According to r2SCAN meta-GGA, CsO₆ScSe₂ (space group Pnma, #62) has a formation energy of -1.89 eV per atom.
At the optB88-vdW level, Ir3Ge7-type Mo₃Sb₇ shows a V/N of 22.8 Å3/atom.
According to vdW-DF-cx, hcp Mg (space group P6₃/mmc, #194) has a V/N of 23.0 Å3/atom. Experiment gives it a volume of 23.24 Å³/atom (diffraction).
At the HSE06 hybrid DFT level, BaTi5O11 (space group P21/c) shows a formation energy of -3.23 eV per atom.